First-principles data

InGaAsBi (P3m1, no. 156); SevenNet-l3i5 (machine-learned potential); V/N: 32 Å^3/atom
Ni$_{3}$PtGeSi$_{3}$ (Pm, no. 6), +1.2% biaxial strain in the (001) plane; MACE-MPA-0 (machine-learned potential); V/N: 13 Å^3/atom
Ge2Sc2Te5 (P-3m1), -0.75% uniaxial strain along [0001]; rev-vdW-DF2; V/N: 28 Å^3/atom
antiperovskite SnSc$_{3}$C; PET-OMat-S (machine-learned potential); V/N: 19 Å^3/atom
potassium tetraoxoruthenate(VII) (I4$_{1}$/a, no. 88); PET-OMat-S (machine-learned potential); V/N: 18 Å^3/atom [observed: volume 17.03 Å³/atom (diffraction)]
ScInNAs (P3m1, no. 156); r2SCAN; V/N: 21 Å^3/atom
perovskite potassium zinc trifluoride; RPBE; V/N: 15 Å^3/atom [observed: volume 13.29 Å³/atom (diffraction)]
NbTaSc$_{2}$N$_{4}$ (P3m1, no. 156), at 2.5 GPa; PBE; V/N: 11 Å^3/atom